According to DFT-r2SCAN, CsRb₂InBr₄ [#10] has a computed band gap of 3.55 eV.
According to DFT-r2SCAN, Sr₂In₂Al₂Te₅Se₃ [#1] has a mean distance from Se to its 2 nearest neighbours of 2.527 Å.
According to DFT-PBEsol, In2Al5As7 [I-4m2] has a hole mass (harmonic mean over directions) of 0.181 m_e, a shear modulus (Hill average) of 35.11 GPa, a Young's modulus (Hill average) of 89.73 GPa, an elastic constant C11 of 122.0 GPa and an elastic constant C12 of 29.35 GPa.
According to CHGNet 0.3.0+D3(BJ) (machine-learned potential), MoSSe [#8] (+2.25% biaxial (100) strain at constant perpendicular cell length) has a lowest optical phonon at the zone centre (negative if imaginary) of 94.52 cm⁻¹.
According to PBEsol+SOC, Fe₃N₂ [#139] (+0.75% [100] uniaxial strain) (remark: not the ground state) has a density of states within about 0.4 eV of the Fermi level of 1.170 states/eV per atom, a largest spin moment on one atom of 2.543 μB and a largest orbital moment on one atom, in size of 0.068 μB.
According to DFT-r2SCAN, In₄P₃As [#215] (remark: without LO-TO splitting) has a highest zone-center phonon of 315 cm⁻¹.
At the PET-OMAD-S (machine-learned potential) level, tetragonal PbTiO3 [P4mm] shows a volume of 12.6 Å³ per atom. Measurements on it find a volume of 12.62 Å³/atom (298 K, diffraction).
At the DFT-HSE06 level, TaNbSi₂C₄ [#156] shows a density of states within about 0.2 eV of the Fermi level of 0.297 states/eV per atom, a shear modulus (Hill average) of 101.0 GPa, a Young's modulus (Hill average) of 261.8 GPa, an elastic constant C11 of 406.2 GPa, an elastic constant C12 of 121.7 GPa and an elastic constant C13 of 111.3 GPa.
According to PET-OMat-S (machine-learned potential), MgZn₃O₄ [#115] (+2% isotropic strain within the (001) plane) has a volume of 12.5 Å³ per atom.
According to DFT-HSE06, Tl3VSe2S2 [Fmm2] has a formation energy of -0.64 eV per atom.
According to PET-OMAD-S (machine-learned potential), MoAl₇ [#10] has a formation energy of -0.07 eV per atom.
According to DFT-HSE06, In₂Ga₃As₂Sb₃ [#160] (-0.5% isotropic strain within the (101̄0) plane) has a computed band gap of 0.00 eV.
According to DFT-r2SCAN, TiNi2Al [Fm-3m] has a volume of 12.5 Å³ per atom.
At the DFT-HSE06 level, cooperite (PtS) (-0.5% [100] uniaxial strain) shows a volume of 18.6 Å³ per atom. In the lab, unstrained PtS (P42/mmc) shows a volume of 18.36 Å³/atom (diffraction).
According to PBEsol+D3(BJ), SrGaAlSe4 [P4/nbm] has a computed smallest direct gap of 2.009 eV.
At the DFT-PBEsol level, ZnGeP₂ [#115] (+3% biaxial (001) strain at constant perpendicular cell length) shows a computed band gap of 0.00 eV. Measurements on unstrained ZnGeP2 (I-42d) find a band gap of 2.0 eV (single crystal, absorption edge and electroreflectance).
At the DFT-PBEsol level, Rb₂InBiI₆ [#146] (pressurized to 2 GPa) shows a volume of 40.2 Å³ per atom.
According to PET-OMAD-S (machine-learned potential), PtZnIn [#216] has a lowest optical phonon at the zone centre (negative if imaginary) of 135.2 cm⁻¹.
At the PET-OMAD-S (machine-learned potential) level, MgCdSe₂ [#122] shows a volume of 27.1 Å³ per atom.
According to PBEsol+SOC, MnIrCoGe [#216] (pressurized to 9 GPa) has a density of states within about 0.2 eV of the Fermi level of 0.292 states/eV per atom, a largest spin moment on one atom of 3.245 μB and a largest orbital moment on one atom, in size of 0.057 μB.
At the DFT (LDA) level, ScRhPt₂ [#123] (in the unit cell of ScRhAu₂) shows a density of states within about 0.2 eV of the Fermi level of 0.897 states/eV per atom and a mean Fermi velocity of 4.036 10⁵ m/s.
At the HSE12 level, ScGa2Al2N5 [R3m] (+0.5% biaxial strain in the (0001) plane) shows a volume of 11.6 Å³ per atom.
According to DFT (LDA), rhombohedral Bi₂Te₃ (remark: doubtful: the gap is so narrow that the bands may be crossed or inverted) has a computed smallest direct gap of 0.138 eV. Experiment gives it a smallest direct gap of 0.18 eV.
At the r2SCAN+SOC level, SrCaAuZn [#38] shows a formation energy of -0.54 eV per atom.